Computed values

InAl4P2As3 (11-20) surface (R3m), film 8.0 angstroms in thickness by PBEsol => theoretical band gap 1.1 eV
BiF3 (Pnma) by HSE06 => theoretical band gap 6.0 eV
ScAgSn (P-62m) by r2SCAN => theoretical band gap 0.0 eV
YSbI6 (R3) by HSE06@PBE => theoretical band gap 3.4 eV
bismuth triiodide (P-31m), nanosheet, 1L by HSE06 => theoretical band gap 3.3 eV [experiment: BiI3 (6-layer polytype, R-3): band gap 2.8 eV (film, 1 layer, scanning tunnelling spectroscopy)]
copper indium sulfide (11-20) surface (P63/mmc), film 5.9 angstroms in thickness by LDA => theoretical band gap 1.0 eV [experiment: bulk CuInS2 (chalcopyrite): band gap 1.5 eV (direct, rounded value)]
In2AlAs2Sb (P3m1), (11-20) surface, 8.6 Å film by PBE => theoretical band gap 1.0 eV
β-gallium(III) oxide (100) surface (C2/m), film 6.1 angstroms in thickness by HSE06@PBE => theoretical band gap 3.7 eV [experiment: bulk Ga2O3 (β, C2/m): optical gap 4.7 eV (single crystal, (100) face, UV transmission)]
In2BP2As (100) surface (I-4m2), film 3.8 angstroms in thickness by PBE => theoretical band gap 0.3 eV
MoSSe (Cm), nanosheet, 2-layer slab by rev-vdW-DF2 => theoretical band gap 1.1 eV [experiment: MoSSe (P3m1): optical gap 1.68 eV (film, 1 layer, photoluminescence)]
orthorhombic magnesium silicon nitride (100) surface (Pna21), film 5.3 angstroms in thickness by PBEsol => theoretical band gap 2.4 eV [experiment: bulk MgSiN2 (Pna21): band gap 5.6 eV (X-ray emission and absorption)]
t-hafnia (100) surface, film 5.4 angstroms in thickness by revPBE => theoretical band gap 2.8 eV [experiment: bulk HfO2 (amorphous): band gap 5.7 eV (electron energy loss spectroscopy)]